DFT results

rhombohedral octalithium stannate in R-3, rhombohedral
functional: PET-OMat-S+D3(BJ) (machine-learned potential)
volume: 9 Å³ per atom
experimental value: volume 8.77 Å³/atom (diffraction)

orthorhombic BeCdSeTe in Pmm2, orthorhombic
functional: DFT (PBE)
volume: 26 Å³ per atom

tetragonal ThAsSe in P4/nmm, tetragonal
functional: DFT (PBEsol)
volume: 23 Å³ per atom

ilmenite-type silver bismuthate, +3.6% uniaxial strain along [0001]
functional: r2SCAN meta-GGA
volume: 15 Å³ per atom
experimental value: unstrained AgBiO3 (R-3): volume 14.81 Å³/atom (diffraction)

Ag2PbAsI in P3m1, +1.5% biaxial strain in the (0001) plane
functional: MACE-MPA-0 (machine-learned potential)
volume: 30 Å³ per atom

α-tungsten trioxide in P4/ncc, tetragonal
functional: DFT (PBE)
volume: 14 Å³ per atom
experimental value: volume 13.74 Å³/atom (diffraction)

hexagonal SnTaC2 in P63mc, hexagonal, at 5 GPa
functional: PET-OMAD-S (machine-learned potential)
volume: 15 Å³ per atom

hexagonal WOS in P-6m2, hexagonal
functional: rev-vdW-DF2
volume: 15 Å³ per atom

rhombohedral FeNi in R-3m, rhombohedral, -1.6% biaxial strain in the (0001) plane
functional: EAM (force field)
volume: 10 Å³ per atom
experimental value: unstrained FeNi (P4/mmm): volume 11.49 Å³/atom (diffraction)

cubic Ni6PtFe in Fm-3m, cubic, -4.5% uniaxial strain along [111]
functional: MACE-MPA-0 (machine-learned potential)
volume: 12 Å³ per atom

SnTe in Pm-3m
functional: r2SCAN meta-GGA
volume: 29 Å³ per atom
experimental value: SnTe (Fm-3m): volume 31.55 Å³/atom (diffraction)

tetragonal lithium peroxide in P42/mmc, tetragonal
functional: DFT (PBEsol)
volume: 10 Å³ per atom
experimental value: LiO (P63/mmc): volume 8.37 Å³/atom (diffraction)

orthorhombic HfTi2CrN4 in Pmmm, orthorhombic, -1% biaxial strain in the (001) plane
functional: MACE-MPA-0 (machine-learned potential)
volume: 10 Å³ per atom

monoclinic GaZnHgAs2 in P2/m, monoclinic
functional: PET-OMAD-S (machine-learned potential)
volume: 21 Å³ per atom

trigonal NbTaHfC3 in P-3m1, trigonal, P-3m1 order with 33% unlike pairs
functional: DFT (PBE)
volume: 12 Å³ per atom

tetragonal InCd2SbO2 in I4/mmm, tetragonal, at 7.5 GPa
functional: WC
volume: 17 Å³ per atom

L12-ordered PtFe3
functional: revPBE
volume: 13 Å³ per atom
experimental value: volume 14.49 Å³/atom (diffraction)

trigonal MoWNb in P3m1, trigonal, at 4 GPa
functional: DFT (PBE)
volume: 16 Å³ per atom

monoclinic CrMoB8 in C2/m, monoclinic, at 6 GPa
functional: DFT (PBE)
volume: 8 Å³ per atom

PbGeCSe in P3m1
functional: DFT-LDA
volume: 19 Å³ per atom

IrFe in R-3m
functional: MACE-MPA-0 (machine-learned potential)
volume: 13 Å³ per atom

B2 nickel monoaluminide in Pm-3m, cubic
functional: DFT-LDA
volume: 11 Å³ per atom
experimental value: volume 11.96 Å³/atom (diffraction)

rhombohedral NbTaK2O6 in R3m, rhombohedral, -3% biaxial strain in the (11-20) plane
functional: SevenNet-l3i5 (machine-learned potential)
volume: 13 Å³ per atom

orthorhombic AlMnTi in Amm2, orthorhombic
functional: DFT (PBE)
volume: 14 Å³ per atom